Simulation summary

At the WC level, chalcopyrite ZnSnAs$_2$ (110) (d$_{slab}$ = 10.3 Å) shows an electron affinity χ of 4.6 eV. At the LDA level, the (11-20) surface of HgSiN2 (P3m1) (6.3 Å film) (remark: doubtful: the cells may differ in a second way, such as a distortion that only some of them made, so their differences needn't come from the stated change) shows an electron affinity χ of 3.4 eV. According to rev-vdW-DF2, a sheet of BAs (P63/mmc) (3 layers) has an electron affinity χ of 5.1 eV. According to BLYP+D3(BJ), RbTlTe (010) (Pnma, no. 62) (d$_{slab}$ = 7.7 Å) has an electron affinity χ of 2.2 eV. At the PBEsol level, α-quartz GeO$_2$ (0001) (P3$_2$21, no. 154) (d$_{slab}$ = 9.5 Å) shows an electron affinity χ of 4.7 eV. At the PBEsol level, a neutral S-site vacancy in a sheet of WS$_2$ (36-atom supercell) shows an electron affinity χ of 4.4 eV. According to PBEsol, GaAl$_4$P$_3$As$_2$ (100) (Imm2, no. 44) (d$_{slab}$ = 7.9 Å) has an electron affinity χ of 4.3 eV. At the PBE level, ordered Sc$_{0.6}$In$_{0.4}$N (110) (I4/mmm, no. 139) (d$_{slab}$ = 6.9 Å) shows an electron affinity χ of 3.5 eV. At the PBE+D3(BJ) level, CSi$_3$ (11$\bar{2}$0) (P3m1, no. 156) (d$_{slab}$ = 6.8 Å) shows an electron affinity χ of 4.5 eV. At the PBE level, In$_2$Ga$_2$AlAs$_5$ (100) (Imm2, no. 44) (d$_{slab}$ = 6.2 Å) shows an electron affinity χ of 4.7 eV. At the PBE level, a nanosheet of GeTiO$_3$ (R$\bar{3}$, no. 148) (1-layer) shows an electron affinity χ of 3.8 eV. At the LDA level, rock-salt PbTe (001) (d$_{slab}$ = 12.9 Å) shows an electron affinity χ of 3.7 eV. In experiments on PbTe (Fm-3m), the electron affinity is 4.6 eV (photoemission). According to PBEsol, Ga$_3$PAsSb (11$\bar{2}$0) (P3m1, no. 156) (d$_{slab}$ = 8.1 Å) has an electron affinity χ of 4.1 eV. According to HSE06@PBE, the (11-20) surface of NaYO2 (R-3m) (3.4 Å film) has an electron affinity χ of 1.5 eV. At the PBE level, hexagonal Li$_3$Sb (0001) (P6$_3$/mmc, no. 194) (d$_{slab}$ = 8.3 Å) shows an electron affinity χ of 2.0 eV. In experiments on Li3Sb (hexagonal, P63/mmc), the electron affinity is 2.9 eV (n-type photocathode). According to PBEsol, a sheet of SnGeS2 (Pmc21) (2 layers) (remark: doubtful) has an electron affinity χ of 4.1 eV. According to HSE06@PBE, the (11-20) surface of Rb2PdC2 (P-3m1) (5.3 Å film) has an electron affinity χ of 0.7 eV. According to PBE+D3(BJ), a nanosheet of WSeTe (R3m, no. 160) (2-layer-thick film) (remark: doubtful) has an electron affinity χ of 4.5 eV. According to PBE, a nanosheet of HfPtSe$_4$ has an electron affinity χ of 4.6 eV. According to r2SCAN, ordered Ga$_{0.8}$Al$_{0.2}$Sb (100) (Imm2, no. 44) (d$_{slab}$ = 8.7 Å) has an electron affinity χ of 3.9 eV. At the r2SCAN level, an atomically thin sheet of rhombohedral GeBiSbTe4 (R3m) (2 ML) (remark: doubtful) shows an electron affinity χ of 4.1 eV. According to PBE0, C2/c FeSiO$_3$ clinopyroxene (001) (d$_{slab}$ = 5.0 Å) has an electron affinity χ of 3.9 eV. According to PBEsol, GaP (110) (d$_{slab}$ = 17.3 Å) has an electron affinity χ of 4.3 eV. When it is measured, the electron affinity is 3.45 eV (single crystal, (110) face, cleaved surface, approximate preliminary value, photoemission). According to HSE06, wurtzite GaSb (10$\bar{1}$0) (d$_{slab}$ = 11.2 Å) has an electron affinity χ of 3.8 eV. When GaSb (F-43m) is measured, the electron affinity is 4.06 eV (approximate value). According to PBEsol, the (11-20) surface of In2PSb (R3m) (4.4 Å film) has an electron affinity χ of 3.6 eV. According to r2SCAN, ordered In$_{0.75}$Ga$_{0.25}$Sb (010) (Cm, no. 8) (d$_{slab}$ = 11.6 Å) has an electron affinity χ of 4.0 eV. According to PBEsol, wurtzite GaAs (10$\bar{1}$0) (P6$_3$mc, no. 186) (d$_{slab}$ = 6.9 Å) has an electron affinity χ of 3.8 eV. Experiment gives GaAs (cubic, F-43m) an electron affinity of 4.07 eV. According to PBE+D3, ordered Mg$_{0.5}$Zn$_{0.5}$O (11$\bar{2}$0) (R$\bar{3}$m, no. 166) (d$_{slab}$ = 4.5 Å) has an electron affinity χ of 4.5 eV. According to optB86b-vdW, a nanosheet of 2H-GaS (1-layer) has an electron affinity χ of 3.9 eV. According to HSE06@PBE, a nanosheet of Hf$_2$SnS$_6$ (C2/m, no. 12) (1-layer) has an electron affinity χ of 5.2 eV. According to LDA, Cd$_2$Hg$_3$ZnTe$_6$ (010) (Cm, no. 8) (d$_{slab}$ = 20.2 Å) has an electron affinity χ of 4.5 eV. According to LDA, a sheet of InS (P63/mmc) (3 layers) has an electron affinity χ of 4.9 eV.